zero-dimensional perovskite Cs4PbBr6 by r2SCAN-L => calculated band gap 4.1 eV [experiment: optical gap 3.94 eV (single crystal, 295 K, optical absorption)]
Ba3Bi2TeO9 in P-3c1, on the r2SCAN structure by LC-ωPBE => calculated band gap 7.8 eV
defect chalcopyrite CdGa2S4, r²SCAN-relaxed geometry by G0W0@r2SCAN => calculated band gap 3.7 eV [experiment: band gap 3.58 eV (reflection spectra)]
Tl4Nb2S11 in P-1, r2SCAN+rVV10 optimized structure by G0W0@HSE06 => calculated band gap 2.2 eV
CsBi3Se5 in Pnma, on the r2SCAN+rVV10 structure by G0W0@PBE => calculated band gap 1.5 eV
NaInO2 in R-3m, r²SCAN-relaxed geometry by QSGW => calculated band gap 5.6 eV [experiment: band gap 3.9 eV (powder)]
LiGaS2 in Pna21, r²SCAN-relaxed geometry by PBEsol with ACBN0's U's => calculated band gap 4.3 eV [experiment: band gap 4.15 eV]
monoclinic BiMnO3 in C2/c by PBEsol => calculated band gap 0.0 eV [experiment: band gap 0.9 eV (monoclinic distorted perovskite, powder, soft X-ray emission and absorption)]
zinc-blende AlAs by B3LYP => calculated band gap 2.8 eV [experiment: band gap 2.16 eV]
2H-WSe2 in P63/mmc by revTPSS => calculated band gap 1.2 eV [experiment: band gap 1.2 eV (n-type)]
orthorhombic YF3 in Pnma by HSE06 => calculated band gap 10.1 eV
demicheleite-(Br) (BiSBr) by BLYP (remark: it relaxed far from the starting structure) => calculated band gap 1.8 eV [experiment: band gap 1.88 eV (SbSI type)]
wurtzite AlN, r²SCAN-relaxed geometry by mBJ => calculated band gap 5.5 eV [experiment: band gap 6.2 eV (2H, 300 K)]
monoclinic LaPO4 by LAK => calculated band gap 5.5 eV [experiment: band gap 8.7 eV]
YAG (Y3Al5O12), r²SCAN-relaxed geometry by G0W0@r2SCAN, plus r2SCAN's shift by spin-orbit coupling => calculated band gap 7.4 eV [experiment: optical gap 6.4 eV (garnet, single crystal)]
SmBiW2O9 in Pnma by PBE0 (remark: 4f levels left out) => calculated band gap 5.1 eV